formula	symmetry	system	method	remark	mean atomic volume [Å³/atom]	expt.
rhombohedral perovskite KNbO3	-	-	AM05	-	13.2	KNbO3 (P4mm): volume 12.98 Å³/atom (diffraction)
PbB2ZrS3O3	P1	-	DFT (r2SCAN)	-	17.3	-
FeCu2In4	I4/mmm	-	r2SCAN+rVV10	not the ground state	18.0	-
ordered In0.5Al0.5N	P3m1	under 5 GPa pressure	DFT (r2SCAN)	-	12.6	-